Computed values

According to GGA-PBE, antiperovskite Na₃OI (+2.4% biaxial strain in the (001) plane) has a lowest zone-center optical phonon frequency (negative if imaginary) of 86.61 cm⁻¹, a relative permittivity ε_r (electronic contribution, averaged over directions) of 3.669 and a directionally averaged long-wavelength refractive index of 1.915.

According to SevenNet-l3i5 (machine-learned potential), Ba₂Sc₂CAs₂ (space group P6̄m2, #187) has a lowest zone-center optical phonon frequency (negative if imaginary) of 43.41 cm⁻¹.

At the GGA-PBE level, paratellurite (TeO₂) (+1.6% biaxial strain in the (001) plane, other dimensions held) shows a lowest zone-center optical phonon frequency (negative if imaginary) of 58.07 cm⁻¹, a relative permittivity ε_r (electronic contribution, averaged over directions) of 5.463, a directionally averaged long-wavelength refractive index of 2.337 and a linear birefringence (e-ray index minus o-ray index) of 0.134. As measured, unstrained TeO2 (P41212) has a refractive index of 2.26 (at 633 nm). As measured, unstrained TeO2 (alpha, tetragonal paratellurite, P41212) has an electronic permittivity of 5.38 (single crystal, along c, 300 K, FT-IR reflectance). As measured, unstrained TeO2 (paratellurite, P41212) has a size of the birefringence of 0.16 (single crystal, at 589 nm).

According to PET-OMat-S+D3(BJ) (machine-learned potential), anatase TiO₂ (-1% uniaxial strain along [110]) has a lowest zone-center optical phonon frequency (negative if imaginary) of 116.4 cm⁻¹.